Simulation summary

SevenNet-0+D3(BJ) (machine-learned potential) gives rhombohedral magnesium metagermanate (space group R32) a lowest optical-branch frequency at the BZ center (negative for an imaginary mode) of 199.7 cm-1. PBE predicts that rhombohedral yttrium orthoaluminate (space group R-3c) has a lowest optical-branch frequency at the BZ center (negative for an imaginary mode) of 18.25 cm-1. PBEsol predicts that monoclinic HfO2 (space group P21/c) has a lowest optical-branch frequency at the BZ center (negative for an imaginary mode) of 118.2 cm-1, an average high-frequency dielectric constant of 4.892 and a mean long-wavelength refractive index of 2.212. Experimentally, HfO2 (monoclinic, P21/c) has a refractive index of 1.88 (film, at 630 nm, sputtered 120 min, 410 nm thick, spectrophotometry). Experimentally, HfO2 (phase not stated) has an electronic permittivity of 4 (from refractive index squared). PBE predicts that cubic SrF2 (space group Fm-3m) (+1% biaxial strain in the (110) plane) has a lowest optical-branch frequency at the BZ center (negative for an imaginary mode) of 182.2 cm-1 and an average high-frequency dielectric constant of 2.207. Experiment gives SrF2 (Fm-3m) an electronic permittivity of 2.07 (on a single crystal). PET-OMAD-S (machine-learned potential) predicts that Pt3NiAl4 (space group R3) (-0.5% biaxial strain in the (0001) plane) has a lowest optical-branch frequency at the BZ center (negative for an imaginary mode) of 96.78 cm-1. r²SCAN+rVV10 predicts that trigonal Te (space group P3221) (+3.6% uniaxial strain along [0001]) has a lowest optical-branch frequency at the BZ center (negative for an imaginary mode) of 83.69 cm-1. PET-OMat-S+D3(BJ) (machine-learned potential) predicts that W2Mo2S7Se (space group Cm) has a lowest optical-branch frequency at the BZ center (negative for an imaginary mode) of 24.57 cm-1. SevenNet-l3i5 (machine-learned potential) gives Zn5SSe2Te2 (space group R3m) a lowest optical-branch frequency at the BZ center (negative for an imaginary mode) of 27.59 cm-1. PBE gives Y2RhZn (space group P4/mmm) (+3% biaxial strain in the (001) plane) a lowest optical-branch frequency at the BZ center (negative for an imaginary mode) of 79.27 cm-1. PBE predicts that trigonal In3PAs2 (space group P3m1) (ε = +2% along [0001], all other strain components zero) has a lowest optical-branch frequency at the BZ center (negative for an imaginary mode) of 38.34 cm-1. PBE+D3(BJ) gives WMoS2Se2 (space group Pm) (-4.5% biaxial strain in the (001) plane) a lowest optical-branch frequency at the BZ center (negative for an imaginary mode) of 136.8 cm-1. SevenNet-l3i5 (machine-learned potential) gives orthorhombic Al2ScLuO6 (space group Imm2) a lowest optical-branch frequency at the BZ center (negative for an imaginary mode) of 11.76 cm-1. PET-OMat-S (machine-learned potential) gives Ta6NbC7 (space group Immm) a lowest optical-branch frequency at the BZ center (negative for an imaginary mode) of 82.43 cm-1. MACE-MPA-0 (machine-learned potential) gives AgAl3 (space group P4/mmm) a lowest optical-branch frequency at the BZ center (negative for an imaginary mode) of 68.23 cm-1. SevenNet-0 (machine-learned potential) gives a sheet of PdBr2 (on the lattice of NiBr2) a lowest optical-branch frequency at the BZ center (negative for an imaginary mode) of 31.38 cm-1. PBEsol predicts that tetragonal MgNaAs (space group P4/nmm) (P = 1 GPa) has a lowest optical-branch frequency at the BZ center (negative for an imaginary mode) of 93.63 cm-1.